Simulation summary

According to PET-OMAD-S (machine-learned potential), Ba₄Co₄SiGe₃ [I4mm] ((001) biaxial strain, ε = -0.5%) has a volume of 26.1 Å³/atom.
At the PBEsol level, Al₃Co₄Ag [P3m1] shows a volume of 12.7 Å³/atom.
At the WC level, AuAlGeSe₄ [I4̄] shows a volume of 24.0 Å³/atom.
At the HSE06+D3(BJ) level, arsenic monosulfide [C2/c] (remark: doubtful) shows a mean electron effective mass of 0.63 m_e.
According to PBEsol, AlMo5 [Cmmm] (+1.5% biaxial strain in the (010) plane) has a volume of 15.4 Å³/atom.
At the LDA level, VMo₂O₈ [P3̄m1] shows a density of states within about 0.4 eV of the Fermi level of 0.301 states/eV per atom, a spin polarisation near the Fermi level of 59.58 % and a largest spin moment on one atom of 0.727 μB.
According to r2SCAN, Sc2Ir11AuIn2 [I4/mmm] has a density of states within about 0.4 eV of the Fermi level of 0.855 states/eV per atom.
According to GAM, MgHF [P4/nmm] has a volume of 9.9 Å³/atom.
At the PBE0@PBE level, CsO₄Cl [P4₂/nmc] shows a calculated band gap of 8.46 eV.
According to r2SCAN, AuCu₅Sn₆ [P3̄m1] has a lattice constant a of 4.173 Å, a lattice constant c of 15.40 Å, a density of 8.774 g/cm³ and a mean distance to the nearest neighbour of 2.619 Å.
According to PBEsol, K2CdTiO4 [I-4] has an elastic constant C33 of 38.21 GPa, an elastic constant C44 of 23.41 GPa, a Poisson's ratio (Hill average) of 0.370, a longitudinal speed of sound in a polycrystal of 4.089 km/s, a transverse speed of sound in a polycrystal of 1.859 km/s and an elastic Debye temperature of 241.1 K.
At the rev-vdW-DF2 level, CuS₂C₂O₆Cl₆ [P1̄] shows a volume of 16.4 Å³/atom.
When unstrained V3Pt (Pm-3n) is measured, the volume is 13.89 Å³/atom (diffraction). At the r2SCAN level, A15 V3Pt [Pm-3n] (-3% uniaxial strain along [111]) shows a volume of 13.6 Å³/atom.
According to r2SCAN, Na₂LiSbS₄ [C2] (remark: doubtful: it includes the strain energy of another functional's geometry) has a formation energy of -0.91 eV/atom.
At the LDA level, RhCu₇ [P6̄m2] (pressure: 7.5 GPa) shows a density of states within about 0.2 eV of the Fermi level of 0.389 states/eV per atom.
At the r2SCAN+rVV10 level, Si₃Cr₂C₂N₃ [R3m] (pressure: 16 GPa) shows a net magnetic moment of 0.50 μB/atom.
At the PBEsol level, Zr2OsCo [R-3m] (-1.5% biaxial strain in the (110) plane) (remark: not the ground state) shows a lattice constant c of 11.16 Å, a density of 11.03 g/cm³, a mean distance to the nearest neighbour of 2.736 Å, a shortest distance from Os to its first shell of neighbours of 2.738 Å, a longest distance from Os to its first shell of neighbours of 2.790 Å and a strain normal to the (110) plane of 1.555 %.
According to HSE06, Cu₉Zn₂Ge [P4/mmm] has a bulk modulus of 121 GPa.
In the lab, SrAl2O4 (P21) shows a formation enthalpy of -2340.5 kJ/mol, or -3.4654 eV/atom (298 K). According to PBEsol, strontium aluminate [Ama2] has a formation energy of -3.03 eV/atom.
According to SevenNet-0 (machine-learned potential), RuCoNi₂Al₆ [P3m1] has a formation energy of -0.62 eV/atom.
According to r2SCAN, Pb₂SnHgS₄ [P2/m] has a mean distance from the S site to its 6 nearest neighbours of 2.911 Å.
According to BEEF-vdW, IrPtCo₃Al₅ [P4mm] has a volume of 12.8 Å³/atom.
Experimentally, unstrained AgCd2GaSe4 (Pmn21) has a band gap of 1.7 eV (293 K, optical absorption edge). At the r2SCANh level, AgCd₂GaSe₄ [Cm] ((010) biaxial strain, ε = +2%) shows a calculated band gap of 0.54 eV.
According to MS-PBEl, Y₄SnSiS₂ [I4̄m2] has a formation energy of -1.40 eV/atom.
At the SevenNet-0 (machine-learned potential) level, In6AlSb7 [R3m] shows an elastic constant C44 of 11.86 GPa, a Poisson's ratio (Hill average) of 0.351, a Vickers hardness (empirical estimate) of 1.970 GPa, a longitudinal speed of sound in a polycrystal of 3.293 km/s, a transverse speed of sound in a polycrystal of 1.579 km/s and an elastic Debye temperature of 160.8 K.
According to PET-OMat-S (machine-learned potential), MnFe₅Al₄ [P4/mmm] (remark: without LO-TO splitting) has a highest zone-center phonon frequency of 354 cm-1.
At the MVS level, TiMnIrSn [F-43m] shows a mean electron effective mass of 0.63 m_e.
At the MACE-MPA-0 (machine-learned potential) level, Sr3Ta2TiO9 [P-3m1] shows an elastic constant C44 of 97.36 GPa, a Poisson's ratio (Hill average) of 0.294, a longitudinal speed of sound in a polycrystal of 6.386 km/s, a transverse speed of sound in a polycrystal of 3.451 km/s and an elastic Debye temperature of 486.6 K.
According to r2SCAN+rVV10, ZrNb3Se8 [R-3m] (-2.4% biaxial strain in the (0001) plane) has a lattice constant a of 6.948 Å, a lattice constant c of 19.49 Å, a density of 6.124 g/cm³, a mean distance to the nearest neighbour of 2.602 Å, a shortest distance from Se to its first shell of neighbours of 2.598 Å and a longest distance from Se to its first shell of neighbours of 2.645 Å.
At the AM05 level, UCo₅Si₃ [P4/mmm] ((001) biaxial strain, ε = +2.25%) shows a density of states within about 0.2 eV of the Fermi level of 1.631 states/eV per atom, a spin polarisation near the Fermi level of 27.81 % and a largest spin moment on one atom of 1.269 μB.
According to r2SCAN+rVV10, TiMo₂S₂Se₄ [P3m1] (pressure: 0.5 GPa) has a calculated band gap of 0.00 eV.
According to LDA, NbCo₂NiSi₅ [P3m1] (remark: doubtful: it includes the strain energy of another functional's geometry) has a formation energy of -0.57 eV/atom.